In the lab, unstrained GaP (zincblende, F-43m) shows a smallest direct gap of 2.8 eV (0 K). GW (G₀W₀@PBE) gives zinc-blende GaP (space group F-43m) (-2.4% biaxial strain in the (001) plane) a computed E_g (direct) of 2.916 eV.
GGA-PBEsol gives trinickel silicide (space group Pm-3m, no. 221) (under uniaxial strain of -1.6% in the [111] direction) a ρ_0λ along c of 23.69 10⁻¹⁶ Ω m², a strain energy of 3.155 meV/atom and a uniaxial normal stress (compression negative) of -6.148 GPa.
When CdSe (P63mc) is measured, the thermal conductivity is 9 W/(m K) (300 K, approximate), the thermal conductivity is 6.2 W/(m K) (hexagonal, point group 6mm, single crystal, in the basal plane, 293 K) and the thermal conductivity is 6.9 W/(m K) (hexagonal, point group 6mm, single crystal, along c, 293 K). GGA-PBEsol gives wurtzite cadmium(II) selenide a frequency of the lowest Γ-point optical mode (negative values denote imaginary frequencies) of 29.81 cm-1, an average κ_L at 300 K of 7.580 W/m·K, a κ_ph(300 K) perpendicular to the c axis of 7.299 W/m·K, a phonon thermal conductivity along the c-axis at 300 K of 8.143 W/m·K and a directionally averaged lattice thermal conductivity at 300 K without isotope scattering of 7.794 W/m·K.
GGA-PBE predicts that AlB2-type vanadium diboride (under uniaxial strain of +1.5% in the [11-20] direction) has a near-Fermi-level density of states (DOS, window half-width ≈ 0.2 eV) of 0.395 states/eV per atom and an average Fermi velocity of 4.989 10⁵ m/s.
vdW-DF-cx gives 3C-carborundum (under uniaxial strain of +4.5% in the [111] direction) a strain energy of 32.84 meV/atom and a uniaxial normal stress (compression negative) of 21.36 GPa.
GGA-PBE predicts that cubic BAs (space group F-43m) has an electron effective mass m* of 0.30 m_e.
PET-OMAD-S (machine-learned potential) gives Al1 B1 N2 (space group P-4m2, no. 115) (ε_biax = -1% in the (110) plane) a V/N of 8.0 A^3/atom.
Measurements on SnP3 (R-3m) find a volume of 20.65 Å³/atom (diffraction). GGA-PBEsol gives tin triphosphide (space group R-3m, no. 166) a V/N of 20.2 A^3/atom.
GGA-PBEsol predicts that TiWIrAl (space group F-43m) has a Debye temperature Θ_D from the average sound velocity of 351.1 K.
WC gives C2 Ta1 Ti1 (space group P4/mmm, no. 123) (remark: doubtful) a near-Fermi-level density of states (DOS, window half-width ≈ 0.4 eV) of 0.290 states/eV per atom.
Measurements on unstrained C (Fd-3m) find a volume of 5.67 Å³/atom (diffraction). GFN1-xTB (tight binding) predicts that diamond (carbon) (ε_biax = -1% in the (001) plane) has a V/N of 5.5 A^3/atom.
r2SCAN meta-GGA predicts that C2 V1 Zr1 (space group R-3m, no. 166) has a formation energy of -0.72 eV atom⁻¹.
PET-OMAD-S (machine-learned potential) gives Ca1 Mg3 S4 (space group Pm-3m, no. 221) a speed of sound (shear waves, polycrystal) of 4.281 km s⁻¹ and a Debye temperature Θ_D from the average sound velocity of 531.3 K.
GGA-PBEsol gives MgCu2-type SrAl2 an incompressibility of 52 GPa.
GGA-PBEsol predicts that Al1 Co1 Ni1 Ta1 (space group P4mm, no. 99) has a bulk resistivity × MFP, basal plane of 7.208 10⁻¹⁶ Ω m², a ρ_0λ along c of 19.63 10⁻¹⁶ Ω m², a ν (Hill average) of 0.300, a longitudinal wave speed c_L in a polycrystal of 5.608 km s⁻¹, a speed of sound (shear waves, polycrystal) of 2.998 km s⁻¹ and a Debye temperature Θ_D from the average sound velocity of 428.5 K.
PBE+D3 gives NaCl-type indium(II) telluride (ε_biax = -3% in the (111) plane) (remark: doubtful) a strain energy of 11.17 meV/atom.